Simulation summary

1. NaAgAl2S4 (I-4): r2SCAN+D3(BJ) volume 21.5 Å³/atom
2. CoB (Pnma, no. 62): r2SCAN+rVV10 volume 7.5 Å³/atom; vs measured: volume 7.86 Å³/atom (diffraction)
3. HfTe4 (P4/mcc, no. 124): vdW-DF-cx volume 31.1 Å³/atom
4. Ir3Cr (Pm-3m, no. 221), ε_[111] = +1%, uniaxial: r2SCAN volume 13.9 Å³/atom
5. SrAgBi (P63mc): PBEsol volume 28.1 Å³/atom; vs measured: SrAgBi (P63/mmc): volume 29.10 Å³/atom (diffraction)
6. CdMgH2O2F2 (Pm, no. 6): r2SCAN+D3(BJ)-ATM volume 10.0 Å³/atom
7. Al2SiS (I-42d): PET-MAD-S 1.6 (machine-learned potential) volume 21.6 Å³/atom
8. Al2NbCu (P4/mmm, no. 123): r2SCAN volume 14.7 Å³/atom
9. Ag5Hf (P4/mmm, no. 123): LDA volume 16.7 Å³/atom
10. Be7CdS5Se3 (P3m1, no. 156), under biaxial strain of +0.5% in the (0001) plane: PBEsol volume 16.4 Å³/atom
11. Rh3IrCr4 (I4/mmm, no. 139): PBEsol volume 12.5 Å³/atom
12. CuLa3GeSe7 (P63, no. 173): vdW-DF3-opt1 volume 25.1 Å³/atom; vs measured: volume 25.46 Å³/atom (diffraction)